1. LiPd<sub>2</sub>Zr (No. 194): HSE06 hybrid DFT elastic modulus C<sub>33</sub> 214.8 GPa, elastic modulus C<sub>44</sub> 41.45 GPa, ν<sub>H</sub> 0.343, polycrystalline longitudinal elastic wave velocity v<sub>l</sub> 4.723 km s⁻¹, isotropic aggregate V<sub>S</sub> 2.308 km s⁻¹, Debye temperature derived from elastic moduli 302.8 K
2. zirconium tungstate (No. 164): N12 (remark: doubtful) orientationally averaged effective hole mass (harmonic average) 4.507 m_e
3. CuLu<sub>3</sub>O<sub>6</sub> (No. 2), [010] axis strained uniaxially by +1.5%: PBEsol+DMFT maximum long-time d-shell magnetic moment in the paramagnetic phase 0.000 μB, largest equal-time local magnetic moment of any d shell 0.812 μB
4. GaZr (No. 63): HISS cell volume per atom 19.1 A^3/atom; vs experimental value: GaZr (I41/amd): volume = 19.20 Å³/atom (diffraction)
5. Pt<sub>2</sub>SSe<sub>5</sub>Zr (No. 156): rev-vdW-DF2 cell volume per atom 22.0 A^3/atom
6. Co<sub>3</sub>Mn<sub>2</sub>Si (No. 194), same cell size and shape as Ti<sub>2</sub>Co<sub>3</sub>Si: optB86b-vdW N(E) within ~0.4 eV of E<sub>F</sub> 1.176 states/eV per atom, degree of spin polarisation around E<sub>F</sub> -27.98 %, maximum site-projected spin moment 3.278 μB
7. MoNb<sub>3</sub>Si<sub>2</sub> (No. 42): r2SCAN meta-GGA crystallographic density D<sub>x</sub> 7.551 g/cm^3, mean nearest-neighbor separation 2.591 angstrom, cell parameter a 5.084 angstrom, b-axis lattice constant 8.592 angstrom, lattice parameter c 8.677 angstrom, ⟨d⟩ from the Nb site to its 15 NNs 3.003 angstrom
8. Se<sub>2</sub>TeZn<sub>3</sub> (No. 156): r2SCAN meta-GGA orientationally averaged effective hole mass (harmonic average) 0.272 m_e
9. WTa3Te8 (P-6m2): HSEsol calculated band gap 0.00 eV
10. AlCo<sub>3</sub>Nb<sub>2</sub> (No. 123): HSE06 hybrid DFT calculated band gap 0.00 eV
11. S<sub>2</sub>Se<sub>2</sub>Sn<sub>7</sub>Te<sub>3</sub> (No. 166), -2.4% isotropic strain within the (0001) plane: PET-OMat-S (machine-learned potential) elastic strain energy 4.923 meV per atom, mean in-plane stress σ<sub>∥</sub> (positive = tensile) -1.174 GPa
12. Ba6ZnAu (I4/mmm): HSE06 hybrid DFT calculated band gap 0.00 eV
13. Co<sub>4</sub>PbSc<sub>5</sub> (No. 123): DFT (PBEsol) isotropic aggregate V<sub>S</sub> 2.462 km s⁻¹, Debye temperature derived from elastic moduli 322.4 K
14. Ag<sub>7</sub>Al (No. 139): EAM (force field) incompressibility 100 GPa
15. Pb<sub>4</sub>Se<sub>5</sub>Sn (No. 166), [1-100] axis strained uniaxially by -2.4%: PET-MAD-S 1.6 (machine-learned potential) cell volume per atom 29.0 A^3/atom
16. FeRh2Al4 (I4/mmm): vdW-DF (remark: doubtful: it includes the strain energy of another functional's geometry) enthalpy of formation -0.63 eV atom⁻¹
17. AuKO<sub>8</sub>Se<sub>2</sub> (No. 2): DFT-LDA (remark: doubtful) orientationally averaged effective hole mass (harmonic average) 4.149 m_e
18. NaBe2Zn2P3 (R-3m), R-3m order with 100% unlike pairs: HSE06 hybrid DFT strong-absorption onset (α = 10 μm⁻¹) 2.579 eV, reflectance at 589 nm 28.84 %, refractive index at 589 nm 3.319, imaginary refractive index (589 nm) 0.018, refractive index at 193 nm 1.936, imaginary refractive index (193 nm) 3.069
19. O<sub>8</sub>ScTa<sub>2</sub>V (No. 3): r2SCAN+SOC magnetization M 0.17 μB per atom
20. Br<sub>6</sub>Ca<sub>6</sub>O<sub>2</sub>S (No. 162), same cell size and shape as Ca<sub>6</sub>SO<sub>2</sub>Cl<sub>6</sub>: HSE06+D3(BJ) m<sub>e</sub>* 0.62 m_e
21. O<sub>4</sub>PdPtRb<sub>2</sub> (No. 38), -1.2% isotropic strain within the (100) plane: SevenNet-0 (machine-learned potential) elastic strain energy 1.152 meV per atom, mean in-plane stress σ<sub>∥</sub> (positive = tensile) -0.685 GPa
22. CIn<sub>2</sub>S (No. 115): HSE06 hybrid DFT calculated band gap 1.17 eV
23. CoMoPt<sub>2</sub> (No. 25), ferromagnetic alignment: DFT (PBEsol) N(E) within ~0.4 eV of E<sub>F</sub> 0.991 states/eV per atom, degree of spin polarisation around E<sub>F</sub> -22.20 %, maximum site-projected spin moment 1.698 μB
24. platinum monogermanide (No. 194), same cell size and shape as ZrGe: TPSS N(E) within ~0.2 eV of E<sub>F</sub> 0.501 states/eV per atom
25. ordered Sc<sub>3</sub>As<sub>2</sub>Se<sub>0.5</sub>S<sub>0.5</sub> (No. 5): r2SCAN meta-GGA N(E) within ~0.4 eV of E<sub>F</sub> 0.327 states/eV per atom
26. LuNiRh<sub>2</sub> (No. 123), same cell size and shape as LuPt<sub>2</sub>Ni: DFT (PBEsol) N(E) within ~0.2 eV of E<sub>F</sub> 1.323 states/eV per atom, mean Fermi velocity ⟨v<sub>F</sub>⟩ 2.898 10⁵ m/s, maximum site-projected spin moment 0.000 μB
27. Cd<sub>2</sub>HgSe<sub>2</sub>Te (No. 156): DFT (PBEsol) enthalpy of formation -0.39 eV atom⁻¹
28. carbon disulfide (No. 62): rVV10 calculated lowest direct band-gap energy E<sub>dir</sub> 2.791 eV
29. Co<sub>6</sub>FeNi<sub>2</sub> (No. 71): DFT (PBEsol) (remark: doubtful: two programs disagree under PBEsol) magnetization M 1.49 μB per atom
30. Fe<sub>9</sub>Hf<sub>2</sub>Sc (No. 166), [0001] axis strained uniaxially by -3%: PBEsol+DMFT maximum long-time d-shell magnetic moment in the paramagnetic phase 1.132 μB, largest equal-time local magnetic moment of any d shell 2.049 μB, quasiparticle mass renormalization 2.223
31. Ta2Ni12Si7 (P-3): HSEsol calculated band gap 0.00 eV
32. C<sub>4</sub>H<sub>12</sub>Si (No. 62), under an applied pressure of 2 GPa: HSE06+D3 calculated band gap 7.66 eV